DFT results

r²SCAN predicts that trigonal Sr3Ag2Zn2Sb4 (No. 164) has a ΔHf of -0.7 eV per atom.

PET-OMat-S (machine-learned potential) predicts that cubic Mn2CoIn (No. 216) ((001) in-plane biaxial strain of +1.2%) has an elastic strain energy of 0.355 meV/atom and an average of the two in-plane principal stresses (tension taken as positive) of 0.490 GPa.

r²SCAN predicts that Ti3VO8 (Immm) (+1.5% biaxial strain in the (100) plane, other dimensions held) has an average nearest-neighbor distance of 1.951 angstrom, a shortest bond length from O to its first coordination sphere of 1.940 angstrom and a first-shell O bond distance (max.) of 2.002 angstrom.

GGA-PBEsol predicts that Au2Ni2TeO6 (C2/m) (remark: not the ground state) has a V/N of 13 Å³ per atom.

WC gives monoclinic Ni3AgSb2Bi (No. 8) an electronic DOS in a window of about ±0.2 eV centered on the Fermi energy of 0.442 states/eV per atom.

r²SCAN predicts that HfCuIn (P-62m) has a V/N of 18 Å³ per atom.

AM05 gives K2AgAuS2 (Ama2) (remark: doubtful: it includes the strain energy of another functional's geometry) a total energy with respect to the P-6m2 configuration with 0% unlike-atom pairs of 4.842 meV/atom.

GGA-PBEsol gives HfRhCoGa (F-43m) an a of 6.126 angstrom, a ρ_calc of 11.85 g/cc, an average nearest-neighbor distance of 2.653 angstrom, a shortest bond length from Hf to its first coordination sphere of 2.653 angstrom and a first-shell Hf bond distance (max.) of 2.653 angstrom.

GFN1-xTB (tight binding) predicts that tetragonal Pd8Ge (No. 139) (remark: doubtful: it relaxed to a cell whose proportions differ from the given one's by over 8%) has an elastic stiffness coefficient c44 of 39.89 GPa, a polycrystalline Poisson's ratio ν (Hill average) of 0.440, an aggregate compressional wave velocity VP of 3.798 km s⁻¹, a transverse sound velocity vt of the polycrystalline aggregate of 1.240 km s⁻¹ and a Debye temperature derived from elastic moduli of 169.0 K.

SevenNet-l3i5+D3(BJ) (machine-learned potential) predicts that orthorhombic LiAlZr2O6 (No. 25) has a V/N of 13 Å³ per atom.

Experimentally, unstrained CrSi (P213) has a volume of 12.33 Å³/atom (diffraction). r²SCAN gives B20 CrSi ((111) in-plane biaxial strain of -1.5%) a V/N of 12 Å³ per atom.

HSE predicts that tetragonal InSnBi (No. 107) has an electronic DOS in a window of about ±0.2 eV centered on the Fermi energy of 0.462 states/eV per atom and an average vF of 11.85 10⁵ m/s.

GGA-PBEsol gives hexagonal Ti4GaC2O (No. 187) a bulk modulus K of 187 GPa.

BEEF-vdW gives tetragonal ordered SnCdS1.5Se0.5 (No. 123) an electronic DOS in a window of about ±0.2 eV centered on the Fermi energy of 0.162 states/eV per atom.

HSE predicts that rhombohedral ZnAl4As4S (No. 160) has a calculated band gap of 2.1 eV.

r²SCAN gives hexagonal HfAuZn4 (No. 191) (-1.6% uniaxial strain parallel to [0001]) a V/N of 16 Å³ per atom.

HSE predicts that HfTi2VO8 (C222) has a calculated band gap of 2.5 eV.

GGA-PBEsol predicts that tetragonal ordered Hf0.5Zr0.5IrCoPb (No. 115) (remark: without LO-TO splitting) has a highest Γ-point phonon frequency of 194 cm^-1.

GGA-PBEsol gives tetragonal CoNi12Ag3 (No. 123) a transverse sound velocity vt of the polycrystalline aggregate of 2.918 km s⁻¹ and a Debye temperature derived from elastic moduli of 430.3 K.

HSE gives monoclinic ordered Hf0.5Zr0.5WCN (No. 12) a V/N of 11 Å³ per atom.

MS-PBEl gives Zr5Zn (P4/mmm) an electronic DOS in a window of about ±0.2 eV centered on the Fermi energy of 1.263 states/eV per atom.

sX-LDA predicts that monoclinic HI3 (No. 11) (pressure: 6 GPa) has a calculated band gap of 0.4 eV.

DFT-LDA gives triclinic WSBr4 (No. 2) (cell parameters taken from WSCl4) a directional harmonic mean hole mass ⟨1/mh*⟩⁻¹ of 0.920 m₀.

SevenNet-l3i5 (machine-learned potential) predicts that trigonal Bi3RuAl2O9 (No. 164) (remark: without LO-TO splitting) has a highest Γ-point phonon frequency of 807 cm^-1.